1. Sc<sub>4</sub>Y<sub>3</sub>N<sub>7</sub> (space group Cm): GGA-PBEsol V/N 12.6 Å3/atom
2. Mg<sub>2</sub>TiHfO<sub>6</sub> (space group R3): PBEsol0 calculated direct band gap 6.241 eV
3. K<sub>2</sub>Te (space group Pnma): GGA-PBEsol V/N 39.7 Å3/atom; vs measured: K2Te (Fm-3m): volume = 45.15 Å³/atom (diffraction)
4. NbS<sub>2</sub>, ultrathin sheet: AM05 lowest optical-branch frequency at the BZ center (negative for an imaginary mode) 215.6 cm⁻¹
5. VFe3N (space group P4/mmm), -1% biaxial strain in the (110) plane: GGA-PBEsol (remark: doubtful) near-Fermi-level density of states (DOS, window half-width ≈ 0.2 eV) 0.940 states/eV per atom, spin polarisation near the Fermi level -5.51 %, max. atomic spin moment m<sub>s</sub> 2.208 μB, E(ε) − E(0) 3.359 meV per atom, mean biaxial stress (tension positive) -5.318 GPa
6. GeSi<sub>2</sub>O<sub>6</sub> (space group C2), +1% biaxial strain in the (100) plane: r²SCAN calculated direct band gap 5.229 eV
7. HfAgGa2 (space group P4/mmm), +3% biaxial strain in the (001) plane: GGA-PBEsol average band velocity magnitude at E<sub>F</sub> 6.927 10⁵ m/s
8. Cd5S3Se2 (space group R3m): LDA V/N 25.6 Å3/atom
9. HfMn<sub>3</sub>Fe<sub>3</sub>SiGe<sub>5</sub> (space group P2), -0.8% biaxial strain in the (100) plane: MACE-MPA-0 (machine-learned potential) E(ε) − E(0) 1.609 meV per atom, mean biaxial stress (tension positive) -2.386 GPa
10. InGaPAs (space group R3m), +2.4% biaxial strain in the (0001) plane: HSE calculated direct band gap 0.757 eV
11. TaTi<sub>4</sub>N<sub>5</sub> (space group P-6m2): PET-OMat-S (machine-learned potential) lowest optical-branch frequency at the BZ center (negative for an imaginary mode) 89.79 cm⁻¹
12. ordered Sn<sub>0.25</sub>Ge<sub>0.75</sub> (space group P3m1), +2.4% uniaxial strain along [0001]: SCAN calculated E<sub>g</sub> 0.00 eV
13. fluorite-type PtIn<sub>2</sub>: RPBE near-Fermi-level density of states (DOS, window half-width ≈ 0.2 eV) 0.408 states/eV per atom, average band velocity magnitude at E<sub>F</sub> 10.80 10⁵ m/s
14. Mg2SnGeO6 (space group R3), at 4 GPa: PBE+D3(BJ) calculated E<sub>g</sub> 3.42 eV
15. delafossite AgTaN<sub>2</sub>, +2% biaxial strain in the (0001) plane: mBJ directionally averaged hole effective mass (harmonic mean) 0.454 mₑ
16. hexagonal Ta<sub>5</sub>Si<sub>3</sub>, -2% biaxial strain in the (0001) plane: r2SCAN+rVV10 near-Fermi-level density of states (DOS, window half-width ≈ 0.4 eV) 0.539 states/eV per atom